DFT results

## monoclinic cesium potassium silver antimonide Cs3KAg2Sb2 (Pm, No. 6), -1.5% (001) biaxial strain
PBE+D3 results
theoretical smallest valence-to-conduction band gap at the same k-point: 1.114 eV

## tetragonal tantalum dioxide chloride (P4/mmm, No. 123)
HSE06@PBE results
theoretical smallest valence-to-conduction band gap at the same k-point: 3.946 eV

## titanium(IV) oxide (anatase)
PBE0 results
theoretical smallest valence-to-conduction band gap at the same k-point: 4.654 eV
measured: smallest direct gap 3.5 eV (anatase)

## orthorhombic potassium lanthanum hafnium oxide KLaHf2O6 (Pmm2, No. 25)
HSE06@PBE results
theoretical smallest valence-to-conduction band gap at the same k-point: 5.775 eV

## orthorhombic boron nitride (Fmm2, No. 42), +2.4% (010) biaxial strain
HSE06@PBE results
theoretical smallest valence-to-conduction band gap at the same k-point: 5.759 eV
measured: BN (hexagonal (layered), P63/mmc): smallest direct gap 6.42 eV (film, 300 K, photocurrent excitation spectroscopy)

## orthorhombic Al2Ga2PSb3 (Amm2, No. 38), at 1 GPa
GLLB-SC results
theoretical smallest valence-to-conduction band gap at the same k-point: 0.675 eV

## In2GaN3 (Cm)
PBE results
theoretical smallest valence-to-conduction band gap at the same k-point: 0.187 eV

## Sn2Pt2S7Se (P3m1), -2.25% biaxial strain in the (0001) plane, other dimensions held
HSE06@PBE results
remark: doubtful: the step to a band edge, which was taken from another method's bands, may not hold here
theoretical smallest valence-to-conduction band gap at the same k-point: 1.995 eV